Crystal	Space group	System	Theory	Remark	Result	experiment
stannite-type Cu2ZnSnSe4	-	-	HSE06, corrected for spin-orbit coupling	-	theoretical least direct gap 0.61 eV	Cu2ZnSnSe4 (kesterite, I-4): band gap 1.0 eV (approximate value)
Heusler Ni2ZrAl	-	-	r2SCAN+D3	-	lattice constant a 6.053 Å	a = 6.12 Å
Ga2Sn2S5	Pna21, no. 33	-	HSE06+D3	-	volume 22.4 Å³ per atom	volume 23.33 Å³/atom (diffraction)
Pb7Bi4Se13	C2/m, no. 12	-	MS2	-	volume 29.0 Å³ per atom	volume 28.80 Å³/atom (300 K, diffraction)
211 MAX phase Ta2AlC	-	-	LDA	-	bulk modulus 213 GPa	bulk modulus 251 GPa (MAX phase)
Na2CdGe2S6	Cc, no. 9	-	r²SCAN	-	cohesive energy 3.43 eV per atom	-
rock-salt KF	-	-	AM05	-	TO phonon at Γ 162 cm⁻¹	zone-centre TO phonon 190 cm⁻¹ (cubic)
YGa	Cmcm, no. 63	-	BLYP	-	magnetic moment 0.00 μB per atom	-
Ba2V4Te3O18	C2/c, no. 15	-	rev-vdW-DF2	-	formation energy -2.23 eV per atom	-
LiMgVO4	Cmcm	-	BLYP	-	lattice constant a 5.740 Å; lattice constant b 8.721 Å; lattice constant c 6.317 Å	a = 5.628, b = 8.612, c = 6.238 Å (293 K, diffraction, on the paper's own axes)
BaCuSeF	P4/nmm, no. 129	-	BEEF-vdW	-	lattice constant a 4.306 Å; lattice constant c 9.268 Å	a = 4.239, c = 9.122 Å
NaCl-type KBr	-	-	PET-OMat, harmonic, on a structure that the potential relaxed and DFT didn't	without LO-TO splitting	highest zone-center phonon 100 cm⁻¹	KBr (Fm-3m): highest zone-centre phonon 115 cm⁻¹ (film, far-infrared transmission)
rhombohedral LaAlO3	R-3c	-	r2SCAN+D4	-	theoretical band gap 4.39 eV	band gap 5.6 eV (perovskite)
cubic Laves phase HfCo2	-	-	vdW-DF3-opt2	-	lattice constant a 6.802 Å	a = 6.898 Å (diffraction)
orthorhombic LaGaO3	Pnma	on the r2SCAN structure	RPA	-	bulk modulus 189 GPa	bulk modulus 172 GPa (isothermal equation of state from diffraction to 2.2 GPa)
Tb3Fe5O12	Ia-3d, no. 230	-	r2SCANh	4f moments left out	spin moment of Fe 3.97 μB	-
NiSO4	Cmcm, no. 63	-	revPBE+D3	D3 may have made this false	spin moment of Ni 1.60 μB	ordered moment 2.1 μB (orthorhombic, for Ni, 4.2 K)
hexagonal Na3Sb	-	cell and ions relaxed in r2SCAN+rVV10	HISS	-	theoretical least direct gap 1.34 eV	band gap 1.1 eV (hexagonal, n-type photocathode)
zinc-blende InSb	-	-	LDA	-	volume 33.5 Å³ per atom	volume 34.12 Å³/atom (diffraction)
C	Fd-3m, no. 227	-	r2SCAN0	-	theoretical least direct gap 7.91 eV	smallest direct gap 7.3 eV (diamond, Γ25'v to Γ15c)
Ba5In4Te4S7	Imm2, no. 44	cell and ions relaxed in r2SCAN+rVV10	G₀W₀@r2SCAN	-	theoretical band gap 2.57 eV	band gap 2.13 eV (optical absorption edge)
coloradoite (HgTe)	-	-	r2SCAN+rVV10	-	bulk modulus 43 GPa	bulk modulus 45.5 GPa
Fe2TiO4	Imma	-	HSE06+D3	D3 may have made this false	theoretical least direct gap 1.36 eV	Fe2TiO4 (Fd-3m): band gap 2.12 eV
cubic perovskite TlMnCl3	-	-	rev-vdW-DF2	-	elastic constant C33 65.4 GPa; elastic constant C44 17.7 GPa; elastic constant C66 17.7 GPa	-
scheelite ZrGeO4	-	-	optB88-vdW	-	isotropic shear modulus 89.7 GPa; isotropic Young's modulus 236 GPa; isotropic Poisson's ratio 0.315; elastic constant C11 390 GPa; elastic constant C12 167 GPa; elastic constant C13 130 GPa	-
Mo2S3	P21/m, no. 11	-	RPBE	-	spin moment of Mo 0.00 μB	-
Gd5Si3	P63/mcm, no. 193	-	r²SCAN	-	lattice constant a 8.615 Å; lattice constant c 6.364 Å	a = 8.507 Å (Mn5Si3 type)
LiCuVO4	Imma	-	HSE	in its own antiferromagnetic order	magnetic moment 0.00 μB per atom	saturation moment per atom 0.1643 μB (single crystal, in a saturating field, along c, 1.3 K, pulsed-field magnetisation)
kesterite Cu2ZnGeSe4	-	-	revTPSS	-	formation energy -0.27 eV per atom	-
C15 LaRh2	Fd-3m	-	PET-OMat (a learned potential that was trained on PBE), at its own relaxed structure and not DFT's	-	formation energy -0.68 eV per atom	-
Ni2P	P-62m	-	PBE+D3	-	formation energy -0.57 eV per atom	formation enthalpy -44 kcal/mol, or -0.636 eV/atom (298 K)
NaIn(TeO3)2	Pbca, no. 61	-	r2SCAN, corrected for spin-orbit coupling	-	formation energy -1.45 eV per atom	-